Computed values

According to rSCAN, wulfenite (lead molybdate) in I4₁/a (remark: doubtful: it includes the strain energy of another functional's geometry) has a formation energy per atom of -2.02 eV per atom. In experiments on it, the formation enthalpy is -1051.9 kJ/mol, or -1.817 eV/atom (wulfenite, 298.15 K). At the HSE06@PBE level, a film with its surfaces parallel to the (101̄0) planes of indium arsenide (InAs) (about 8 Å thick, with N for the outermost As) shows a computed direct gap Eg,dir of 0.900 eV. According to vdW-DF-C09, rubidium hexafluorohafnate (Rb₂HfF₆) in P3̄m1 has a formation energy per atom of -3.80 eV per atom. At the HSE06 hybrid DFT level, copper aluminum ditelluride (CuAlTe₂) in I4̄2d shows a computed direct gap Eg,dir of 2.127 eV. As measured, CuAlTe2 (I-42d) has a band gap of 2.06 eV (approximate). At the revPBE+D3(BJ) level, the (11-20) surface of In4GaAs2Sb3 in R3m (9.0 Å film) (remark: doubtful: it includes the strain energy of another functional's geometry) shows a surface energy of 0.56 J m⁻². At the PBE+D3(BJ) level, the (10-10) surface of wurtzite ZnO in P63mc (8.4 Å film) shows a CBM depth below vacuum of 4.79 eV. In experiments on it, the electron affinity is 4.6 eV (single crystal, (10-10) face, sputtered and annealed, extrapolated to time zero after annealing, ARUPS). At the r²SCAN+rVV10 level, the (112̄0) surface of zirconium tungsten titanium carbide (ZrWTi₂C₄) in R3̄m (7.8 Å film) shows an electronic density of states near the Fermi level (within about 0.2 eV) of 0.302 states/eV per atom. According to DFT (PBE), ZnTe in F-43m has a volume of 29.8 Å3/atom. In experiments on it, the volume is 28.22 Å³/atom (diffraction). At the r²SCAN+D3(BJ)-ATM level, W₂MoSi₃Ge₃ in C2 shows a ΔE_mix vs. C222 W₂MoSi₆ and C222 W₂MoGe₆ of 34.20 meV/atom. At the DFT (PBE) level, the (101̄0) surface of NiAs-type SnCu (3.6 Å film) shows a WF of 4.28 eV. According to r2SCAN meta-GGA, the (0001) surface of Co-Ga compound Co₃Ga in P6₃/mmc (8.1 Å film) (remark: doubtful: it includes the strain energy of another functional's geometry) has a surface energy of 1.50 J m⁻². According to PW91, the (112̄0) surface of C₃Si in R3m (4.3 Å film) has an ionization energy of 4.57 eV. At the r2SCAN meta-GGA level, a neutral Si-on-Ge antisite in Sn₂GeSi in R3m (28-atom cell, from the pure elements) (remark: doubtful: it includes the strain energy of another functional's geometry) shows a formation energy E_f of 0.28 eV. According to BLYP, the (110) surface of C1b MnPtSb (6.6 Å film) has a highest spin moment of any atom of 3.894 μ_B. According to r²SCAN+SOC, the (101) surface of Na-Au compound Na₂Au in I4/mcm (10.9 Å film) has a WF of 2.78 eV. At the DFT (PBE) level, a vanadium atom occupying a Ti lattice site in lithium orthotitanate (Li₄TiO₄) in Cmcm (1 in 4) shows a lattice parameter a of 7.977 angstrom, a cell parameter along the b axis of 7.395 angstrom, a length of lattice vector c of 6.177 angstrom, an average distance from the dopant site to its 4 nearest neighbors of 1.815 angstrom and an atomic volume change ΔΩ/Ω0 of -0.481 %.